Computed values

CaS2C2O6F6 in R-3 by DFT-LDA (remark: doubtful: it includes the strain energy of another functional's geometry) -> formation energy -1.97 eV per atom
TaNb2N3 in R32 by r2SCAN meta-GGA -> bulk modulus 341 GPa
Sc2Ge3 in Immm by PET-MAD-S 1.6 (machine-learned potential) -> shear modulus (Hill average) 55.81 GPa, Young's modulus (Hill average) 137.1 GPa, Poisson's ratio (Hill average) 0.229, longitudinal speed of sound in a polycrystal 5.412 km/s, transverse speed of sound in a polycrystal 3.211 km/s, elastic Debye temperature 397.5 K
NaHO in P4/nmm by HSE06+D3 -> volume 10.5 Å³ per atom [measured: NaHO (P21/m): volume = 10.98 Å³/atom (diffraction)]
RuNi3Cu4 in Cmm2 by r2SCAN meta-GGA -> density 9.604 g/cm³, mean distance to the nearest neighbour 2.486 Å, lattice constant a 5.095 Å, lattice constant b 7.063 Å, lattice constant c 5.106 Å, mean distance from the Ru site to its 12 nearest neighbours 2.541 Å
hcp Cu in P63/mmc by r2SCAN meta-GGA -> bulk modulus 160 GPa [measured: Cu (phase not stated): bulk modulus = 137.1 GPa (single crystal, from C11 and C12)]
Ga2Sn4BiAs in C2 by PET-OMat-S (machine-learned potential) -> volume 32.9 Å³ per atom
ordered Pb2Bi2Se2.5Te2.5 in Pm, +1.6% (001) biaxial strain by GFN1-xTB (tight binding) -> volume 28.4 Å³ per atom
MgPb5Se2Te4 in P3m1 by r2SCAN meta-GGA -> lowest optical phonon at the zone centre (negative if imaginary) 17.73 cm⁻¹
FeCdSi5 in Ama2 by r2SCAN meta-GGA -> density of states within about 0.4 eV of the Fermi level 0.457 states/eV per atom
WInO4 in Cmmm by MACE-MPA-0 (machine-learned potential) (remark: doubtful: it relaxed to a cell whose proportions differ from the given one's by over 8%) -> volume 12.7 Å³ per atom
Ba3Mg2Cu2Sb4 in P-3m1 by r2SCAN meta-GGA -> mean electron effective mass 0.63 electron masses
CoRh2Pd2 in I4/mmm by MACE-MPA-0 (machine-learned potential) -> formation energy 0.03 eV per atom
ZnTiO3 in R-3, R-3 ordered phase, 38% dissimilar pairs by MACE-MPA-0 (machine-learned potential) -> volume 10.8 Å³ per atom
PbCd2ZnSe4 in P1 by DFT (PBEsol) (remark: doubtful) -> mean electron effective mass 0.23 electron masses
Ta2WSiC4 in P3m1, +1.5% (0001) biaxial strain by HSE06 hybrid DFT -> calculated band gap 0.00 eV